Calculated properties

At the HSE06 level, MnPd$_{5}$ (space group #38) (uniaxially strained by +1.5% along [100]) shows a DOS within ~0.4 eV of E$_{F}$ of 0.722 states/eV per atom and a spin polarization near the Fermi level of -20.21 %. At the SCAN+rVV10 level, Ca$_{8}$CuNi$_{3}$ (space group #6) shows a DOS within ~0.4 eV of E$_{F}$ of 0.757 states/eV per atom. According to vdW-DF, Co$_{2}$NZr$_{8}$ (space group #12) (uniaxially strained by -2.4% along [010]) (remark: doubtful: the average over energy may be far from the value at the Fermi level itself, and can even change the other way) has a DOS within ~0.4 eV of E$_{F}$ of 0.944 states/eV per atom. At the v2-sregTM level, Cu$_{2}$Se$_{3}$Si (space group #8) (Cm ordered phase, 50% dissimilar pairs) shows a DOS within ~0.4 eV of E$_{F}$ of 0.273 states/eV per atom. At the LDA level, Bi$_{2}$O$_{9}$Sr$_{3}$Zn (space group #164) shows a DOS within ~0.4 eV of E$_{F}$ of 0.399 states/eV per atom. According to r2SCAN, CrO$_{6}$Sb$_{2}$ (space group #136) has a DOS within ~0.4 eV of E$_{F}$ of 0.206 states/eV per atom, a spin polarization near the Fermi level of -3.65 % and a largest on-site spin moment of 2.917 μB. At the PBEsol level, Ga$_{3}$Sc$_{5}$ (space group #193) shows a DOS within ~0.4 eV of E$_{F}$ of 1.152 states/eV per atom. According to PBEsol, Co$_{2}$MoNbRu$_{2}$ (space group #8) (-1.5% (001) biaxial strain) has a DOS within ~0.4 eV of E$_{F}$ of 1.037 states/eV per atom, a strain-induced change in total energy of 9.592 meV atom⁻¹ and an average in-plane stress (tensile positive) of -7.674 GPa. In experiments on AlB2Mn2 (Cmmm), the ordered moment is 0.71 μB (for Mn, at 1.6 K, by neutron diffraction). At the r2SCAN level, AlB$_{2}$Mn$_{2}$ MAB phase (spin-parallel state) shows a DOS within ~0.4 eV of E$_{F}$ of 0.513 states/eV per atom, a spin polarization near the Fermi level of -38.91 % and a largest on-site spin moment of 2.368 μB. According to r2SCAN, Ag$_{6}$Co$_{2}$Ti$_{3}$Zr$_{5}$ (space group #107) has a DOS within ~0.4 eV of E$_{F}$ of 0.897 states/eV per atom, a spin polarization near the Fermi level of 19.41 % and a largest on-site spin moment of 1.428 μB. According to r2SCAN-L, ScTaRu (space group Pmmm) has a DOS within ~0.4 eV of E$_{F}$ of 0.756 states/eV per atom. At the r2SCAN level, Ag$_{2}$InSbSe$_{4}$ (space group #22) shows a DOS within ~0.4 eV of E$_{F}$ of 0.238 states/eV per atom. At the vdW-DF3-opt1 level, Bi$_{2}$Sb$_{6}$Sn$_{3}$ (space group #160) shows a DOS within ~0.4 eV of E$_{F}$ of 0.396 states/eV per atom. According to r2SCAN, Hf3C2Sb (space group P63/mmc) has a DOS within ~0.4 eV of E$_{F}$ of 0.323 states/eV per atom. According to TASK, tetragonal Ruddlesden–Popper Ca$_{3}$Mn$_{2}$O$_{7}$ (remark: not the ground state) has a DOS within ~0.4 eV of E$_{F}$ of 0.417 states/eV per atom, a spin polarization near the Fermi level of 56.42 % and a largest on-site spin moment of 2.933 μB. According to r2SCAN+SOC, CaRuCuSi2 (space group C2) has a DOS within ~0.4 eV of E$_{F}$ of 0.438 states/eV per atom. According to mBEEF, MnPtS$_{2}$ (space group #166) (NM calculation) has a DOS within ~0.4 eV of E$_{F}$ of 1.199 states/eV per atom. According to r2SCAN+SOC, ScTiPbN (space group P63mc) has a DOS within ~0.4 eV of E$_{F}$ of 0.534 states/eV per atom. According to HSE03, MnNi5Ga6 (space group Immm) (remark: not the ground state) has a DOS within ~0.4 eV of E$_{F}$ of 0.341 states/eV per atom, a spin polarization near the Fermi level of -21.69 % and a largest on-site spin moment of 3.623 μB. At the MS-B86bl level, Bi$_{3}$In$_{4}$SbSn$_{4}$ (space group #215) (P = 1.5 GPa) (remark: doubtful) shows a DOS within ~0.4 eV of E$_{F}$ of 0.324 states/eV per atom. According to PBEsol, Mo$_{2}$Nb$_{3}$Ru (space group #65) has a DOS within ~0.4 eV of E$_{F}$ of 0.582 states/eV per atom. According to GFN1-xTB (tight binding), MgO$_{4}$Ti$_{2}$ spinel (space group #227) (-1.2% (111) biaxial strain) has a DOS within ~0.4 eV of E$_{F}$ of 1.073 states/eV per atom, a strain-induced change in total energy of 1.701 meV atom⁻¹ and an average in-plane stress (tensile positive) of -2.768 GPa. According to GAM, AlPu$_{3}$ (space group #99) (+2.4% (001) biaxial strain) has a DOS within ~0.4 eV of E$_{F}$ of 2.509 states/eV per atom and a largest on-site spin moment of 4.933 μB. According to MGGAC, MgNi2Te3 (space group P6322) (+0.8% biaxial strain in the (0001) plane) has a DOS within ~0.4 eV of E$_{F}$ of 0.574 states/eV per atom.